With r2SCAN meta-GGA, we obtain for Cs3RhCl6 (space group R-3) (remark: doubtful) a hole effective mass (harmonic mean over directions) of 5.927 mₑ.
Measurements on unstrained Cs2TeBr6 (Fm-3m) find an optical gap of 2.2 eV (optical). Calculations on vacancy-ordered double perovskite cesium tellurium bromide (space group Fm-3m) (+0.75% uniaxial strain along [001]) with DFT-LDA yield a calculated band gap of 2.1 eV.
Calculations on the iron platinum oxide Fe3PtO (space group Pm-3m) (spins parallel) with DFT-LDA yield a mean density of states in a window of roughly ±0.2 eV centred on E_F of 0.856 states/eV per atom, a spin polarization near the Fermi level of -78.09 % and a maximum spin magnetic moment on a single atom of 2.255 Bohr magnetons.
Calculations on Al6NP4As (space group P3m1) (at 6 GPa) with CHGNet 0.3.0 (machine-learned potential) (remark: doubtful: it relaxed to a cell whose proportions differ from the given one's by over 8%) yield a cell volume per atom of 18 Å^3/atom.
With GGA-PBEsol, we obtain for the strontium titanium nickel arsenide SrTiNiAs2 (space group I-4m2) a mean density of states in a window of roughly ±0.2 eV centred on E_F of 0.231 states/eV per atom.
Calculations on the barium tin oxide Ba4Sn3O10 (space group I4/mmm) with HSE06 hybrid DFT yield a calculated band gap of 3.1 eV.
With HSE06 hybrid DFT, we obtain for ordered Na0.25Li0.75O (space group P-1) (P-1 order with 44% unlike pairs) (remark: doubtful: the cells may differ in a second way, such as a distortion that only some of them made, so their differences needn't come from the stated change) a calculated band gap of 4.6 eV.
Calculations on the V-Cr-Mn compound VCr2Mn3 (space group P4/mmm) with MACE-MPA-0 (machine-learned potential) yield a wavenumber of the lowest-lying optical phonon at the Brillouin zone centre (negative if imaginary) of 104.6 cm-1.
With r2SCAN meta-GGA, we obtain for the Ti-Mo-Cu compound Ti5Mo4Cu (space group P4/mmm) a heat of formation of -0.1 eV/atom.
With rev-vdW-DF2, we obtain for CoC4N2H4Cl2 (space group Cmmm) a magnetic moment of 0.1 μB/atom.
Calculations on the Zn-Ni compound ZnNi5 (space group Cmmm) with DFT-LDA (remark: doubtful: it includes the strain energy of another functional's geometry) yield a heat of formation of -0.1 eV/atom.
With r²SCAN+rVV10, we obtain for SiH4 (silane) (space group I-43m) (-2.4% biaxial strain in the (111) plane) (remark: doubtful) an effective mass of electrons of 0.78 mₑ.